## L10 FePt (P4/mmm, #123)
PBEsol results
volume per atom: 13.4 Å³ per atom
experiment: volume = 13.80 Å³/atom (diffraction)